Relaxed structures from a DFT study of Hf on Si's site in ZrSiO4 (I41/amd)

They can include metastable forms and reference structures, such as a clean host or a free molecule. Learned potentials proposed many of the starting structures, and made any amorphous part.

A periodic cell (HfO168Si41Zr42, charge +3, atomic moments summing to 0.9 μB), relaxed in r2SCAN with forces of up to 0.13 eV/Å left:
252
Lattice="-13.2452 0 5.988 -6.6226 -13.2452 0 3.3113 3.3113 14.9701" pbc="T T T"
O -4.577 -8.367 0.361
Si -3.31 -4.959 0.745
O -6.99 -10.19 0.889
O -9.964 -12.797 1.823
O -3.341 -6.195 1.812
O -3.293 -3.749 1.828
Hf -5.52 -10.675 2.037
O -7.17 -12.256 2.088
Si -6.612 -4.924 2.249
Zr -3.322 -1.656 2.25
O -7.856 -8.195 2.626
O -5.451 -8.657 2.659
O -1.198 -1.651 2.664
O -5.401 -1.639 2.678
O -7.741 -11.777 3.196
O -12.029 -11.575 3.33
O -7.831 -4.959 3.318
O -5.391 -4.935 3.316
Zr -9.992 -11.596 3.716
Si -6.695 -8.317 3.739
Zr -9.928 -4.96 3.752
Zr -3.312 -4.943 3.753
Si -6.619 -1.641 3.753
O -9.9 -9.503 4.138
O -3.354 -7.081 4.145
O -9.946 -7.061 4.158
O -3.297 -2.864 4.164
O -9.934 -2.847 4.18
O -3.297 -0.43 4.155
O -6.713 -9.57 4.767
O -13.264 -9.516 4.819
O -13.25 -7.082 4.824
O -6.54 -7.091 4.767
O -6.614 -2.866 4.818
O -6.623 -0.419 4.825
O -0.011 -0.434 4.851
Si -9.919 -8.286 5.222
Zr -13.233 -4.992 5.227
Zr -6.614 -4.962 5.225
Si -3.295 -1.644 5.24
Zr -13.231 -11.597 5.261
Zr -6.494 -11.63 5.335
Si -9.938 -1.634 5.259
O -15.471 -11.583 5.623
O -8.666 -11.595 5.559
O -2.089 -4.968 5.647
O -11.13 -11.582 5.654
O -11.151 -4.965 5.669
O -8.709 -4.976 5.655
O -4.523 -4.96 5.651
O -18.1 -11.659 6.258
O -15.369 -8.323 6.334
O -11.14 -8.312 6.294
O -8.69 -8.264 6.284
O -4.528 -8.328 6.308
O -8.71 -1.651 6.323
O -2.072 -1.658 6.306
O -4.52 -1.636 6.304
O -11.151 -1.63 6.35
Si -9.858 -11.586 6.684
Zr -13.218 -8.294 6.721
Zr -6.609 -8.281 6.744
Si -9.925 -4.98 6.733
Si -3.305 -4.959 6.725
Zr -6.608 -1.666 6.74
Si -16.521 -11.708 6.805
Zr -13.242 -1.799 6.783
O -6.622 -6.195 7.13
O -6.623 -3.754 7.141
O -13.264 -10.384 7.155
O -6.567 -10.372 7.18
O -13.242 -6.218 7.155
O -13.233 -3.789 7.17
O -6.635 0.447 7.158
O 0.059 0.437 7.199
O -9.85 -10.369 7.762
O -9.927 -6.203 7.797
O -3.311 -6.179 7.793
O -9.933 -3.76 7.807
O -3.303 -3.732 7.789
O -3.234 0.448 7.766
O -16.663 -10.423 7.86
O -9.773 0.391 7.908
Si -13.197 -11.592 8.245
Zr -9.91 -8.288 8.215
Zr -3.289 -8.261 8.245
Si -13.241 -5.02 8.244
Si -6.627 -4.976 8.209
Zr -3.291 -1.633 8.221
Zr -16.461 -8.215 8.256
Zr -9.896 -1.702 8.267
Si 0.067 1.663 8.27
O -12.011 -8.305 8.641
O -7.818 -8.282 8.64
O -12.032 -1.564 8.643
O -5.387 -1.628 8.646
O -14.439 -8.29 8.659
O -5.377 -8.267 8.664
O -7.82 -1.67 8.662
O -1.197 -1.65 8.666
O -14.394 -11.564 9.344
O -11.959 -11.586 9.283
O -14.471 -4.997 9.294
O -12.02 -4.989 9.302
O -7.844 -4.972 9.286
O -5.406 -4.974 9.272
O -1.162 1.662 9.32
O 1.279 1.674 9.348
O -18.453 -11.69 9.61
Zr -9.869 -11.58 9.702
Si -13.209 -8.29 9.736
Si -6.607 -8.273 9.724
Zr -9.929 -4.993 9.729
Zr -3.315 -4.924 9.682
Si -13.234 -1.633 9.747
Si -6.596 -1.643 9.731
Si 0.018 -1.644 9.747
Zr -16.386 -11.678 9.95
O -9.914 -9.5 10.133
O -9.931 -7.07 10.138
O -3.306 -2.835 10.133
O -3.288 -0.405 10.135
O -16.497 -9.515 10.161
O -3.255 -7.013 10.163
O -9.944 -2.902 10.165
O -9.879 -0.484 10.219
O -13.221 -9.506 10.809
O -6.611 -9.486 10.806
O -13.232 -7.061 10.79
O -6.629 -7.051 10.792
O -13.214 -2.874 10.785
O -6.604 -2.862 10.795
O -6.607 -0.421 10.805
O 0.032 -0.427 10.822
Si -16.55 -8.294 11.231
Si -9.938 -8.285 11.211
Si -3.265 -8.228 11.228
Zr -13.233 -4.967 11.223
Zr -6.636 -4.952 11.194
Si -3.299 -1.619 11.212
Si -9.918 -1.712 11.272
Zr -6.521 1.656 11.258
Zr 0.037 1.661 11.255
O -11.154 -4.97 11.647
O -8.72 -4.974 11.643
O -4.546 -4.879 11.584
O -2.086 -4.865 11.59
O -4.477 1.68 11.648
O -2.048 1.677 11.65
O 2.122 1.751 11.737
O -17.674 -11.59 11.818
O -15.241 -11.611 11.754
O -15.331 -8.259 12.298
O -11.153 -8.284 12.285
O -8.721 -8.274 12.287
O -4.527 -8.22 12.265
O -11.141 -1.666 12.332
O -8.698 -1.689 12.334
O -4.518 -1.606 12.289
O -2.08 -1.617 12.29
Si -3.319 -4.849 12.623
Zr -13.235 -8.274 12.716
Zr -6.669 -8.277 12.694
Si -9.937 -4.963 12.721
Zr -13.231 -1.67 12.75
Zr 0.005 -1.657 12.735
Zr -6.609 -1.648 12.729
Si -3.261 1.694 12.721
Si -9.825 1.654 12.854
O -13.236 -6.185 13.136
O -6.62 -6.185 13.138
O -13.238 -3.749 13.136
O -6.672 -3.738 13.116
O -13.21 -10.365 13.172
O -6.63 -10.363 13.157
O -6.572 0.441 13.177
O 0.037 0.436 13.169
O -3.313 -6.089 13.649
O -3.332 -3.662 13.737
O -9.903 -10.342 13.8
O -9.943 -6.182 13.793
O -9.935 -3.749 13.802
O -3.282 0.477 13.796
O -16.455 -10.355 13.885
O -9.844 0.429 13.896
Zr -3.458 -8.114 14.105
Zr -9.937 -8.259 14.21
Si -13.242 -4.967 14.209
Si -6.692 -4.95 14.185
Zr -3.302 -1.568 14.203
Si -6.592 1.662 14.249
Si 0.018 1.664 14.231
Zr -9.914 -1.658 14.261
O -5.437 -8.36 14.6
O -14.449 -8.264 14.634
O -12.01 -8.267 14.633
O -7.854 -8.245 14.642
O -1.214 -1.638 14.642
O -12.006 -1.656 14.668
O -5.38 -1.659 14.659
O -7.822 -1.644 14.663
O -5.468 -4.868 15.245
O -14.461 -4.958 15.275
O -12.032 -4.957 15.293
O -7.877 -4.976 15.291
O -7.803 1.659 15.344
O -5.373 1.669 15.317
O -1.2 1.657 15.307
O 1.237 1.677 15.317
Zr -3.444 -4.809 15.554
Si -13.229 -8.268 15.691
Si -6.633 -8.278 15.706
Zr -9.956 -4.958 15.716
Si -6.605 -1.643 15.729
Zr -3.298 1.69 15.725
Zr -9.889 1.677 15.806
O -9.922 -9.481 16.148
O -9.937 -7.043 16.147
O -3.312 -0.4 16.144
O -16.504 -9.458 16.178
O -9.926 -2.87 16.161
O -3.256 -2.841 16.155
O -9.923 -0.414 16.208
O -13.221 -9.48 16.782
O -13.231 -7.051 16.773
O -6.572 -7.06 16.78
O -13.232 -2.865 16.811
O -6.626 -2.861 16.804
O -6.606 -0.425 16.81
Si -9.923 -8.262 17.207
Zr -13.254 -4.941 17.198
Zr -6.656 -4.944 17.204
Si -9.927 -1.655 17.24
Zr -6.609 1.654 17.236
O -8.727 -4.981 17.647
O -11.177 -4.977 17.654
O -8.698 1.745 17.728
O -4.534 1.69 17.662
O -11.135 -8.269 18.291
O -11.143 -1.672 18.319
O -8.71 -1.663 18.314
O -15.324 -8.244 18.359
Zr -13.18 -8.273 18.603
Si -9.95 -4.984 18.712
Si -9.916 1.75 18.814
O -13.323 -6.234 19.156
O -13.276 -3.775 19.169
O -6.66 2.933 19.187
O -9.918 0.469 19.827
O -9.933 2.941 19.968
Si -13.289 -5.009 20.226
O -12.011 -1.669 20.653

A periodic cell (HfO64Si15Zr16, charge +3, net moment 1 μB), relaxed in HSE06 with forces of up to 0.20 eV/Å left:
96
Lattice="6.6226 -6.6226 5.988 6.6226 6.6226 5.988 -6.6226 -6.6226 5.988" pbc="T T T"
O -1.224 -1.664 2.649
O 1.179 -1.581 2.628
Si -0.016 -1.642 3.742
Zr 3.455 1.554 3.916
O 3.279 -2.921 4.139
O 3.282 -0.498 4.172
O -0.003 -2.884 4.789
O -0.033 -0.454 4.851
Zr 0.027 -4.958 5.225
Si 3.233 -1.714 5.225
O 4.488 -5.072 5.589
O -2.228 -4.982 5.6
O 2.08 -4.966 5.655
O 4.635 1.602 5.715
O 2.195 1.634 5.782
O -4.856 -5.044 6.23
O 2.047 -1.717 6.33
O 4.455 -1.624 6.275
Zr 6.479 -1.533 6.546
Si 3.309 -4.996 6.718
Zr -0.012 -1.648 6.745
Si -3.284 -5.094 6.781
O 6.258 -3.585 6.839
Si 3.423 1.633 6.795
Zr 6.604 4.843 6.764
O -0.034 -6.156 7.1
O -0.038 -3.733 7.132
O 6.716 0.437 7.145
O 6.657 2.85 7.146
O 3.29 -6.2 7.809
O -3.415 -3.813 7.842
O 3.363 -3.783 7.799
O 3.436 2.861 7.839
O -3.172 -6.242 7.878
O 3.391 0.418 7.855
Hf 7.726 -4.05 8
O 6.037 -5.621 8.11
Zr -3.308 -8.33 8.211
Zr 3.294 -8.286 8.218
Si 0.003 -4.953 8.193
Zr 3.276 -1.684 8.24
Si 6.669 1.631 8.228
O -1.226 -8.235 8.565
O 1.216 -8.179 8.566
O 7.782 -2.035 8.626
O 5.374 -1.58 8.612
O -1.203 -1.576 8.697
O 1.205 -1.598 8.697
O 5.486 -5.169 9.194
O 1.23 -4.955 9.265
O -1.17 -4.921 9.309
O 5.456 1.63 9.301
O 7.871 1.652 9.3
Si -0.005 -8.186 9.609
O 8.019 -5.062 9.591
Zr 3.39 1.636 9.648
Zr 3.263 -5.005 9.696
Si 6.544 -1.699 9.709
Zr 9.921 1.633 9.686
Si 0.011 -1.56 9.797
O 3.304 -2.88 10.117
O 10.006 -2.903 10.14
O 9.871 -0.474 10.107
O 3.24 -9.552 10.167
O 3.282 -7.107 10.159
O 3.24 -0.419 10.184
O 0 -9.416 10.635
O -0.03 -6.994 10.72
O 6.523 -2.943 10.745
O 6.681 -0.472 10.748
O 0.01 -2.834 10.819
O -0.011 -0.382 10.953
Zr -0.136 -11.436 11.089
Si 3.264 -8.332 11.238
Zr 0.077 -4.924 11.188
Si 3.285 -1.673 11.214
Si 9.939 -1.686 11.21
Zr 6.749 -5.004 11.292
O 2.137 -4.971 11.608
O 4.579 -4.995 11.553
O 2.043 -8.371 12.326
O 4.492 -8.33 12.326
O 2.083 -1.676 12.318
O 4.521 -1.673 12.26
O 8.72 -1.715 12.272
O 11.154 -1.634 12.297
Si 3.386 -4.982 12.661
Zr 6.617 -1.653 12.671
O 6.704 -3.74 13.139
O 6.685 -6.174 13.162
O 3.333 -6.202 13.75
O 3.353 -3.783 13.754
Zr 3.399 -8.229 14.233
Si 6.695 -4.945 14.216
O 5.424 -4.944 15.239
O 7.872 -4.949 15.354

A periodic cell (HfO64Si15Zr16, charge +2), relaxed in HSE06 with forces of up to 0.29 eV/Å left:
96
Lattice="6.6226 -6.6226 5.988 6.6226 6.6226 5.988 -6.6226 -6.6226 5.988" pbc="T T T"
O -1.237 -1.717 2.686
O 1.191 -1.625 2.677
Si -0.022 -1.664 3.765
Zr 3.462 1.576 3.922
O 3.29 -2.915 4.149
O 3.315 -0.494 4.171
O -0.011 -2.901 4.819
O -0.055 -0.483 4.881
Zr 0.014 -4.97 5.234
Si 3.246 -1.701 5.233
O 4.452 -5.058 5.565
O -2.251 -4.951 5.63
O 2.057 -4.971 5.655
O 4.647 1.621 5.727
O 2.207 1.661 5.825
O -4.877 -5.037 6.205
O 2.047 -1.699 6.33
O 4.454 -1.582 6.291
Zr 6.51 -1.531 6.564
Si 3.293 -4.984 6.708
Si -3.331 -5.062 6.799
O 6.215 -3.515 6.805
Zr -0.021 -1.666 6.768
Si 3.445 1.65 6.816
Zr 6.587 4.947 6.812
O -0.032 -6.163 7.109
O -0.023 -3.745 7.146
O 6.718 0.475 7.15
O 6.656 2.901 7.162
O 6.271 -5.922 7.741
O 3.286 -6.19 7.795
O 3.341 -3.764 7.78
O -3.18 -6.232 7.875
O -3.521 -3.822 7.881
O 3.39 0.436 7.877
O 3.443 2.875 7.866
Hf 7.511 -4.266 8.035
Zr -3.31 -8.315 8.219
Zr 3.297 -8.276 8.228
Si 0.033 -4.963 8.21
Zr 3.277 -1.666 8.241
Si 6.657 1.675 8.23
O -1.222 -8.233 8.568
O 1.22 -8.163 8.567
O 7.746 -2.08 8.61
O 5.357 -1.556 8.623
O -1.226 -1.593 8.703
O 1.191 -1.598 8.704
O 5.658 -5.186 8.869
O 1.273 -4.952 9.269
O -1.146 -4.909 9.32
O 5.447 1.638 9.318
O 7.861 1.668 9.304
Si 0 -8.17 9.618
O 8.066 -5.152 9.663
Zr 3.34 -4.998 9.651
Si 6.538 -1.728 9.703
Zr 9.913 1.637 9.671
Zr 3.372 1.65 9.678
Si -0.01 -1.56 9.803
O 3.327 -7.089 10.147
O 3.312 -2.872 10.116
O 9.838 -0.475 10.096
O 3.215 -9.533 10.178
O 10.007 -2.895 10.157
O 3.231 -0.409 10.198
O 0.021 -9.408 10.626
O -0.023 -6.978 10.728
O 6.507 -2.994 10.716
O 0.006 -2.811 10.844
O 6.682 -0.505 10.756
O -0.034 -0.367 10.943
Zr -0.164 -11.432 11.133
Si 3.273 -8.304 11.237
Zr 0.106 -4.893 11.206
Si 3.276 -1.667 11.222
Si 9.93 -1.673 11.215
Zr 6.775 -5.047 11.292
O 4.603 -5.001 11.518
O 2.168 -4.96 11.592
O 4.486 -8.357 12.338
O 2.055 -8.282 12.318
O 2.076 -1.652 12.333
O 4.519 -1.676 12.26
O 8.71 -1.721 12.276
O 11.139 -1.612 12.309
Si 3.409 -4.984 12.645
Zr 6.61 -1.664 12.675
O 6.7 -3.74 13.147
O 6.684 -6.179 13.177
O 3.352 -6.201 13.741
O 3.374 -3.779 13.742
Zr 3.343 -8.263 14.227
Si 6.691 -4.943 14.229
O 5.42 -4.939 15.249
O 7.871 -4.946 15.362

A periodic cell (HfO64Si15Zr16), relaxed in HSE06 with forces of up to 0.33 eV/Å left:
96
Lattice="6.6226 -6.6226 5.988 6.6226 6.6226 5.988 -6.6226 -6.6226 5.988" pbc="T T T"
O -1.214 -1.619 2.664
O 1.214 -1.618 2.664
Si 0 -1.649 3.738
Zr 3.36 1.655 3.821
O 3.315 -2.868 4.168
O 3.335 -0.439 4.17
O 0 -2.872 4.808
O -0.001 -0.438 4.826
Zr 0 -4.969 5.239
Si 3.315 -1.653 5.24
O -4.53 -4.968 5.654
O -2.096 -4.967 5.673
O 2.096 -4.968 5.673
O 4.53 -4.966 5.654
O 4.553 1.655 5.693
O 2.115 1.656 5.784
O 2.098 -1.653 6.311
O 4.529 -1.634 6.31
Si -3.319 -4.968 6.742
Si 3.319 -4.968 6.742
Zr 0 -1.671 6.72
Zr 6.623 -1.608 6.66
Zr 6.623 4.919 6.66
Si 3.352 1.655 6.796
O 6.621 -6.32 6.905
O 6.625 -3.615 6.905
O 0 -6.176 7.139
O 0 -3.76 7.138
O 6.623 0.447 7.169
O 6.623 2.864 7.17
O -3.349 -6.182 7.816
O 3.35 -6.182 7.816
O -3.351 -3.754 7.816
O 3.349 -3.754 7.817
O 3.366 0.433 7.856
O 3.367 2.877 7.857
Zr -3.32 -8.27 8.232
Zr 3.32 -8.27 8.232
Si 0 -4.968 8.221
Hf 6.622 -4.968 8.23
Zr 3.32 -1.665 8.233
Si 6.623 1.655 8.248
O -1.222 -8.223 8.611
O 1.222 -8.223 8.611
O -1.223 -1.713 8.612
O 1.223 -1.713 8.612
O 5.409 -1.695 8.652
O 7.837 -1.694 8.652
O -1.209 -4.968 9.299
O 1.21 -4.968 9.299
O 5.413 1.655 9.329
O 7.832 1.655 9.329
O 5.274 -4.968 9.563
O 7.972 -4.972 9.562
Si 0 -8.238 9.673
Si 0 -1.698 9.672
Si 6.623 -1.664 9.726
Zr 3.265 -4.967 9.808
Zr 3.327 1.654 9.75
Zr 9.919 1.654 9.751
O 3.308 -9.492 10.157
O 3.289 -7.062 10.158
O 3.289 -2.874 10.158
O 9.956 -2.874 10.158
O 3.309 -0.444 10.157
O 9.938 -0.444 10.157
O 0 -9.475 10.684
O 0 -0.461 10.683
O 0 -7.037 10.776
O 0 -2.898 10.776
O 6.624 -2.877 10.811
O 6.622 -0.442 10.796
Zr 0 -11.591 11.123
Si 3.309 -8.276 11.228
Zr -0.001 -4.967 11.227
Si 3.309 -1.659 11.229
Si 9.937 -1.66 11.228
Zr 6.622 -4.969 11.34
O 2.069 -4.968 11.68
O 4.508 -4.968 11.772
O 2.094 -8.256 12.298
O 4.524 -8.276 12.299
O 2.093 -1.679 12.298
O 4.525 -1.66 12.299
O 8.721 -1.66 12.299
O 11.152 -1.68 12.298
Zr 6.623 -1.641 12.705
Si 3.271 -4.968 12.783
O 6.623 -6.198 13.171
O 6.623 -3.737 13.171
O 3.255 -6.19 13.844
O 3.255 -3.746 13.845
Zr 3.303 -8.287 14.223
Si 6.623 -4.968 14.222
O 5.394 -4.967 15.275
O 7.851 -4.967 15.275

A periodic cell (HfO64Si15Zr16, charge +1, net moment 1 μB), relaxed in HSE06 with forces of up to 0.18 eV/Å left:
96
Lattice="6.6226 -6.6226 5.988 6.6226 6.6226 5.988 -6.6226 -6.6226 5.988" pbc="T T T"
O -1.21 -1.608 2.652
O 1.208 -1.601 2.651
Si -0.002 -1.637 3.738
Zr 3.367 1.655 3.822
O 3.328 -2.881 4.174
O 3.328 -0.446 4.166
O 0.002 -2.866 4.795
O -0.003 -0.423 4.816
Zr 0 -4.965 5.241
Si 3.315 -1.657 5.241
O -4.558 -5.004 5.698
O -2.112 -4.961 5.664
O 2.12 -4.962 5.663
O 4.57 -5.007 5.712
O 4.556 1.651 5.688
O 2.115 1.654 5.779
O 2.096 -1.656 6.309
O 4.529 -1.635 6.311
Zr 6.621 4.851 6.649
Zr 0 -1.666 6.72
Zr 6.624 -1.607 6.664
Si -3.314 -4.972 6.755
Si 3.316 -4.973 6.759
Si 3.353 1.654 6.79
O 6.613 -6.325 6.904
O 6.631 -3.617 6.902
O 0.002 -6.169 7.128
O 0.002 -3.757 7.13
O 6.623 0.44 7.168
O 6.624 2.851 7.171
O -3.333 -6.185 7.826
O 3.332 -6.186 7.828
O -3.347 -3.755 7.82
O 3.346 -3.754 7.822
O 3.368 0.437 7.856
O 3.38 2.879 7.85
Zr -3.303 -8.269 8.235
Zr 3.305 -8.271 8.237
Si 0 -4.963 8.215
Hf 6.62 -4.938 8.247
Zr 3.318 -1.666 8.232
Si 6.623 1.64 8.249
O -1.22 -8.218 8.607
O 1.22 -8.219 8.607
O -1.22 -1.708 8.61
O 1.221 -1.707 8.61
O 5.408 -1.699 8.653
O 7.84 -1.697 8.654
O -1.207 -4.968 9.295
O 1.206 -4.968 9.296
O 5.415 1.652 9.33
O 7.832 1.651 9.329
O 7.968 -4.95 9.555
O 5.275 -4.941 9.557
Si 0 -8.235 9.669
Si 0 -1.688 9.673
Si 6.624 -1.66 9.724
Zr 3.336 1.647 9.738
Zr 9.91 1.645 9.735
Zr 3.254 -4.967 9.813
O 3.296 -9.501 10.16
O 3.296 -7.067 10.155
O 3.276 -2.872 10.162
O 9.967 -2.873 10.161
O 3.309 -0.439 10.154
O 9.94 -0.439 10.155
O 0 -9.476 10.675
O 0 -0.452 10.686
O 0 -7.04 10.775
O 0 -2.9 10.773
O 6.624 -2.87 10.815
O 6.623 -0.436 10.794
Zr 0.009 -11.561 11.099
Si 3.309 -8.279 11.229
Zr -0.001 -4.982 11.215
Si 3.306 -1.654 11.225
Si 9.94 -1.655 11.225
Zr 6.622 -4.959 11.349
O 2.066 -4.972 11.677
O 4.507 -4.968 11.769
O 2.095 -8.256 12.298
O 4.527 -8.281 12.297
O 2.085 -1.653 12.296
O 4.518 -1.66 12.3
O 8.727 -1.661 12.3
O 11.159 -1.657 12.297
Zr 6.623 -1.636 12.699
Si 3.269 -4.968 12.778
O 6.622 -6.193 13.172
O 6.622 -3.731 13.17
O 3.256 -6.185 13.845
O 3.241 -3.743 13.838
Zr 3.306 -8.29 14.218
Si 6.622 -4.961 14.218
O 5.392 -4.955 15.276
O 7.855 -4.956 15.273

A periodic cell (HfO64Si15Zr16, charge +3, net moment 1 μB), relaxed in DD-RSH-CAM with forces of up to 0.13 eV/Å left:
96
Lattice="6.6226 -6.6226 5.988 6.6226 6.6226 5.988 -6.6226 -6.6226 5.988" pbc="T T T"
O -1.208 -1.654 2.643
O 1.173 -1.593 2.623
Si -0.011 -1.645 3.738
Zr 3.452 1.55 3.92
O 3.28 -2.91 4.138
O 3.287 -0.505 4.174
O -0.003 -2.879 4.786
O -0.022 -0.463 4.845
Zr 0.037 -4.956 5.226
Si 3.237 -1.714 5.225
O 4.486 -5.057 5.594
O -2.253 -4.986 5.602
O 2.09 -4.971 5.653
O 4.625 1.604 5.712
O 2.203 1.625 5.787
O -4.861 -5.045 6.24
O 2.058 -1.713 6.328
O 4.452 -1.63 6.272
Zr 6.475 -1.536 6.534
Si 3.311 -4.994 6.719
Zr -0.005 -1.654 6.739
Si -3.298 -5.096 6.782
O 6.282 -3.582 6.823
Si 3.423 1.631 6.796
Zr 6.611 4.808 6.752
O -0.031 -6.143 7.095
O -0.037 -3.742 7.131
O 6.701 0.435 7.145
O 6.656 2.831 7.144
O 3.302 -6.191 7.809
O -3.425 -3.821 7.841
O 3.351 -3.789 7.8
O 3.435 2.852 7.839
O -3.188 -6.238 7.876
O 3.4 0.424 7.855
Hf 7.727 -4.036 8.004
Zr -3.306 -8.328 8.203
Zr 3.3 -8.279 8.218
O 6.004 -5.564 8.164
Si 0 -4.953 8.193
Zr 3.28 -1.69 8.245
Si 6.669 1.622 8.227
O -1.217 -8.229 8.556
O 1.211 -8.183 8.559
O 7.777 -2.033 8.635
O 5.381 -1.599 8.62
O -1.192 -1.584 8.693
O 1.2 -1.601 8.694
O 5.472 -5.129 9.244
O 1.217 -4.959 9.266
O -1.17 -4.928 9.305
O 5.466 1.629 9.304
O 7.865 1.64 9.296
Si -0.004 -8.185 9.598
O 8.016 -5.04 9.6
Zr 3.401 1.635 9.644
Zr 3.246 -5.004 9.704
Si 6.545 -1.7 9.714
Zr 9.917 1.637 9.691
Si 0.015 -1.566 9.792
O 3.301 -2.875 10.12
O 10.006 -2.893 10.141
O 9.891 -0.48 10.108
O 3.249 -9.545 10.165
O 3.281 -7.114 10.158
O 3.246 -0.431 10.179
O -0.009 -9.408 10.62
O -0.029 -7.004 10.714
O 6.677 -0.477 10.748
O 6.535 -2.93 10.758
O 0.011 -2.835 10.813
O -0.012 -0.396 10.943
Zr -0.139 -11.427 11.078
Si 3.267 -8.332 11.236
Zr 0.075 -4.926 11.181
Si 3.287 -1.673 11.213
Si 9.947 -1.685 11.211
Zr 6.744 -5.005 11.299
O 2.137 -4.977 11.613
O 4.563 -4.993 11.566
O 2.053 -8.37 12.321
O 4.487 -8.325 12.324
O 2.09 -1.68 12.312
O 4.513 -1.673 12.259
O 8.733 -1.706 12.27
O 11.153 -1.646 12.298
Si 3.377 -4.982 12.668
Zr 6.618 -1.648 12.665
O 6.702 -3.748 13.137
O 6.682 -6.17 13.162
O 3.332 -6.194 13.756
O 3.344 -3.791 13.76
Zr 3.416 -8.22 14.232
Si 6.693 -4.947 14.213
O 5.431 -4.944 15.236
O 7.865 -4.948 15.347

A periodic cell (HfO64Si15Zr16, charge +2), relaxed in DD-RSH-CAM with forces of up to 0.17 eV/Å left:
96
Lattice="6.6226 -6.6226 5.988 6.6226 6.6226 5.988 -6.6226 -6.6226 5.988" pbc="T T T"
O -1.227 -1.714 2.685
O 1.182 -1.631 2.67
Si -0.019 -1.663 3.762
Zr 3.458 1.577 3.93
O 3.287 -2.903 4.146
O 3.313 -0.496 4.176
O -0.008 -2.892 4.818
O -0.043 -0.485 4.874
Zr 0.027 -4.965 5.235
Si 3.249 -1.699 5.232
O -2.28 -4.957 5.632
O 4.45 -5.042 5.571
O 2.068 -4.973 5.654
O 4.639 1.626 5.727
O 2.214 1.647 5.837
O -4.885 -5.045 6.212
O 2.059 -1.697 6.329
O 4.452 -1.592 6.287
Zr 6.508 -1.53 6.556
Si 3.295 -4.982 6.709
Si -3.349 -5.062 6.803
O 6.236 -3.514 6.79
Zr -0.015 -1.665 6.763
Si 3.447 1.646 6.82
Zr 6.59 4.921 6.803
O -0.026 -6.149 7.103
O -0.022 -3.75 7.143
O 6.702 0.478 7.152
O 6.655 2.886 7.162
O 3.294 -6.183 7.794
O 6.266 -5.898 7.779
O 3.333 -3.774 7.784
O -3.208 -6.23 7.874
O -3.531 -3.829 7.88
O 3.411 0.44 7.88
O 3.449 2.865 7.865
Hf 7.5 -4.269 8.042
Zr -3.31 -8.314 8.216
Zr 3.301 -8.275 8.226
Si 0.029 -4.96 8.207
Zr 3.282 -1.669 8.245
Si 6.66 1.669 8.232
O -1.214 -8.218 8.56
O 1.214 -8.165 8.563
O 7.739 -2.078 8.614
O 5.358 -1.578 8.635
O -1.218 -1.601 8.698
O 1.183 -1.6 8.702
O 5.669 -5.154 8.88
O 1.259 -4.955 9.268
O -1.143 -4.919 9.314
O 5.462 1.643 9.324
O 7.86 1.659 9.301
Si 0 -8.172 9.609
O 8.067 -5.114 9.684
Zr 3.324 -4.996 9.654
Si 6.541 -1.732 9.704
Zr 3.383 1.649 9.672
Zr 9.915 1.64 9.674
Si -0.011 -1.567 9.799
O 3.322 -7.097 10.143
O 3.304 -2.867 10.12
O 9.857 -0.481 10.1
O 3.224 -9.525 10.177
O 10.011 -2.886 10.16
O 3.234 -0.421 10.193
O 0.009 -9.402 10.611
O -0.019 -6.988 10.722
O 6.512 -2.977 10.735
O 0.004 -2.811 10.841
O 6.676 -0.512 10.754
O -0.038 -0.382 10.935
Zr -0.165 -11.428 11.123
Si 3.275 -8.304 11.236
Zr 0.102 -4.896 11.202
Si 3.276 -1.667 11.22
Si 9.936 -1.672 11.216
Zr 6.775 -5.041 11.299
O 4.588 -5.002 11.525
O 2.169 -4.968 11.593
O 2.062 -8.28 12.311
O 4.48 -8.349 12.336
O 2.084 -1.658 12.329
O 4.508 -1.674 12.261
O 8.721 -1.712 12.273
O 11.136 -1.621 12.312
Si 3.401 -4.986 12.649
Zr 6.612 -1.659 12.671
O 6.698 -3.749 13.147
O 6.682 -6.172 13.178
O 3.351 -6.194 13.744
O 3.371 -3.79 13.743
Zr 3.347 -8.263 14.228
Si 6.694 -4.944 14.228
O 5.429 -4.942 15.245
O 7.866 -4.946 15.358
